Simulation summary

GGA-PBE run on fluorite-type nickel disilicide, +1.5% (001) biaxial strain finished: volume = 13.6 Å^3/atom [experimental value: unstrained NiSi2 (Fm-3m): volume 13.17 Å³/atom (diffraction)]
DFT-LDA run on monoclinic ordered Rb₀.₅K₀.₅H₂N in Pm finished: volume = 12.7 Å^3/atom
r²SCAN run on NbNBr in P-3m1 finished: density of electronic states g(E) within roughly 0.4 eV on either side of the Fermi level = 0.545 states/eV per atom
GGA-PBE run on rhombohedral LiAgTa₂O₆ in R3, -2% (0001) biaxial strain finished: strain component in the direction normal to (0001) = 1.447 %